First-principles data

crystal	space group	system	lab value	functional	B$_0$ [GPa]
TiSnC$_2$	#115	-	-	PBEsol	149
villiaumite (NaF)	-	-	bulk modulus = 48.2 GPa (298 K, adiabatic, from single-crystal elastic constants, ultrasonic)	PBE	46
InB$_2$P$_2$As	#156	-	-	PBEsol	95
Mg$_3$CdTe$_4$	#8	-	-	PET-OMAD-S (machine-learned potential)	37
TaRhCoAl	#99	-	-	MACE-MPA-0 (machine-learned potential)	219
AlBNAs	R3m	-3% uniaxial strain along [0001]	-	PBEsol	166
KTaO3	Pm-3m	-	bulk modulus = 230 GPa	PBEsol	204
rock-salt ScS	-	at 7.5 GPa	-	PET-OMAD-S (machine-learned potential)	137
β-HgS	F-43m	-	HgS (P3221): bulk modulus = 19.4 GPa (powder, high-pressure X-ray diffraction to 20 GPa)	PBEsol	60
Pt$_2$CuAl	#123	-	-	PET-OMAD-S (machine-learned potential)	199
Mo$_2$GeSi$_3$	#99	-	-	PET-MAD-S 1.6 (machine-learned potential)	182
Hf$_2$TiB$_6$	#166	-	-	PBEsol	264
NaCl-type RbBr	-	-	bulk modulus = 13.7 GPa (295 K, average of room-temperature measurements in Landolt-Börnstein)	PBE	12
B2 PdCu	-	-	-	PBEsol	185
rutile-type SiO$_2$	-	-	bulk modulus = 288 GPa (stishovite, isothermal, based on K' = 6)	PBEsol	292
W2RuPt	Pmm2	-	-	PET-OMAD-S (machine-learned potential)	304
AlB2-type MoB$_2$	-	at 5 GPa	MoB2 (P6/mmm): bulk modulus = 317 GPa (powder, synchrotron XRD in a diamond anvil cell to 32.1 GPa)	PBEsol	341
LiBaAs	P63/mmc	-	-	PBEsol	39
delafossite AgInO2	R-3m	-	-	PBEsol	125
Ti$_2$RuAl	#156	-	-	PBEsol	142
lime (CaO)	-	-	bulk modulus = 114.7 GPa (lime, single crystal, 298 K, adiabatic)	LDA	130
TiWRuC	P-6m2	-	-	PBEsol	278
Mg3HgSe4	P-43m	-	-	PET-OMat-S+D3(BJ) (machine-learned potential)	50
HfTa2C3	I4/mmm	-	-	r2SCAN	307
cubic Laves phase LaRh$_2$	-	-	-	PBEsol	154
γ-CuBr	-	-	bulk modulus = 38.7 GPa	PBEsol	54
delafossite CuInO$_2$	-	at 3 GPa	-	PBEsol	151
HfNi$_2$Sn	#225	in the unit cell of TiNi$_2$Sn	-	PBEsol	241
KNbS$_2$	#194	-	-	PBEsol	78
BaPbSe$_2$	#123	-	-	PBEsol	45
B2 TiRu	-	-	-	PET-OMAD-S (machine-learned potential)	206
AlPSe$_4$	#82	-	-	PET-OMat-S (machine-learned potential)	15